{"formula": "β-InSe", "sg": "P6₃/mmc, hexagonal", "case": "freestanding sheet, 2L", "experiment": "InSe (P63/mmc): band gap = 1.34 eV (as the energy of the lowest free exciton, at 17 K, by optical absorption, on a single crystal)", "xc": "HSE", "computed band gap [eV]": 1.76}
{"formula": "orthorhombic TiMo (100) surface", "sg": "Cmmm, orthorhombic", "case": "d_slab = 11.1 Å", "xc": "PBE+rVV10L", "computed band gap [eV]": 0.00}
{"formula": "chalcopyrite AgAlS₂ (110) surface", "case": "d_slab = 8.0 Å", "experiment": "bulk AgAlS2 (chalcopyrite, I-42d): band gap = 3.13 eV", "xc": "HSE", "computed band gap [eV]": 3.21}
{"formula": "hexagonal ZrN (101̄0) surface", "sg": "P6₃/mmc, hexagonal", "case": "d_slab = 8.2 Å", "experiment": "bulk ZrN (Fm-3m): band gap = 0 eV (a metal, no gap)", "xc": "revPBE", "computed band gap [eV]": 0.00}
{"formula": "CuPt-type In₀.₅Al₀.₅P (112̄0) surface", "case": "d_slab = 6.1 Å", "experiment": "In0.5Al0.5P (alloy, F-43m): smallest direct gap = 2.69 eV (film, 5 K)", "xc": "HSE06@PBE", "computed band gap [eV]": 1.30}
{"formula": "monoclinic InGaO3", "sg": "C2/m", "case": "(100) surface, 12.9 Å film", "experiment": "bulk InGaO3 (β-Ga2O3 type, C2/m): band gap = 3.3 eV (approximate)", "xc": "PBEsol+D3(BJ)", "computed band gap [eV]": 1.49}
{"formula": "Nb2TiVO8", "sg": "Cm", "xc": "GGA-PBEsol", "computed band gap [eV]": 0.00}
{"formula": "tetragonal ordered Hf₀.₅Ti₀.₅C (110) surface", "sg": "P4/mmm, tetragonal", "case": "d_slab = 6.7 Å", "xc": "PW91", "computed band gap [eV]": 0.00}
{"formula": "TiRh", "sg": "R-3m", "case": "(11-20) surface, 8.8 Å film", "experiment": "bulk TiRh (phase not stated): band gap = 0 eV (a metal, no gap)", "xc": "AM05", "computed band gap [eV]": 0.00}
{"formula": "hexagonal GaSe (112̄0) surface", "sg": "P6₃/mmc, hexagonal", "case": "d_slab = 5.7 Å", "experiment": "bulk GaSe (phase not stated): band gap = 2.0 eV", "xc": "GGA-PBE", "computed band gap [eV]": 0.00}
{"formula": "trigonal ordered In₀.₅Ga₀.₅P (112̄0) surface", "sg": "P3m1, trigonal", "case": "d_slab = 6.0 Å", "experiment": "bulk In0.5Ga0.5P (alloy, F-43m): band gap = 1.9 eV (298 K, direct, random alloy (disordered Ga/In))", "xc": "HSE06@PBE", "computed band gap [eV]": 1.72}
{"formula": "tetragonal Sc₂YN₃ (110) surface", "sg": "I4/mmm, tetragonal", "case": "d_slab = 9.3 Å", "xc": "GGA-PBE", "computed band gap [eV]": 0.00}
{"formula": "monoclinic Na₂TiO₃", "sg": "C2/c, monoclinic", "xc": "HSE", "computed band gap [eV]": 5.04}
{"formula": "rhombohedral ordered Si₀.₅Ge₂.₅N₄", "sg": "R3̄m, rhombohedral", "xc": "TPSS", "computed band gap [eV]": 2.16}
{"formula": "MoMn", "sg": "Cmmm", "case": "(010) surface, 4.2 Å film", "xc": "GGA-PBEsol", "computed band gap [eV]": 0.00}
{"formula": "WMoSO₃", "case": "freestanding sheet", "xc": "GGA-PBEsol", "computed band gap [eV]": 1.17}